Computed values

We ran DFT-r2SCAN on the (11-20) face of ordered Hg0.5Zn0.5O (#166) (9.6 Å thin film) and found that its electron affinity is 4.2 eV.
We ran DFT-HSE06 on a neutral cesium-on-rubidium antisite (site 1 of 3) in ordered Cs0.5Rb1.5CdSn (#6) (32 atoms per supercell, pure elements as reference) (remark: doubtful: it includes the strain energy of another functional's geometry) and found that its formation energy is 0.0 eV.
We ran DFT-PBEsol on Pb2ZnRh4Fe (#123) and found that its lattice constant a is 4.208 Å, its lattice constant c is 6.977 Å, its density is 12.73 g/cm³, its mean distance to the nearest neighbour is 2.726 Å and its mean distance from Pb to its 12 nearest neighbours is 2.814 Å.
We ran DFT-HSE06 on Cd6SO5 (#146) and found that its theoretical band gap is 1.2 eV.
We ran DFT-HSE06 on the (11-20) face of AlRbSbH (#160) (8.7 Å thin film) and found that its theoretical band gap is 1.7 eV.
We ran r2SCAN+rVV10 on hexagonal BN and found that its volume is 9 Å³ per atom. When it is measured, the volume is 9.04 Å³/atom (diffraction).
We ran PET-MAD-S 1.6 (machine-learned potential) on the (100) face of In2CuAsSe2 (#119) (8.4 Å thin film) and found that its surface energy is 0.5 J/m².
We ran DFT-PBEsol on an indium dopant on a tin site in SnBaO3 (#123) (doped with 25% indium and biaxially strained by -3% in the (001) plane) (remark: doubtful) and found that its net spin moment of the cell is 0.429 μB and its largest spin moment on one atom is 0.047 μB.
We ran DFT-HSE06 on Y substituting for Sr (9-fold site) in Sr5Ag2Zn (Fmmm) (1 in 20) and found that its density of states within about 0.4 eV of the Fermi level is 0.689 states/eV per atom.
We ran rMS-RPBEl on a fluorine dopant on an oxygen site (next to 1 Ga and 2 Ta) in TaGaO4 (#65) (1 out of 16) and found that its net spin moment of the cell is 1 μB and its largest spin moment on one atom is 0.325 μB.
When a scandium dopant on a calcium site (next to 12 Al and 4 Ca) in Al8YCa3 (#156) (1 out of 9) is calculated with r2SCAN+D3(BJ), the density of states within about 0.4 eV of the Fermi level is 0.496 states/eV per atom.
When SnTiScN (#186) is calculated with MACE-MPA-0 (machine-learned potential) (remark: without LO-TO splitting), the highest zone-center phonon is 405 cm⁻¹.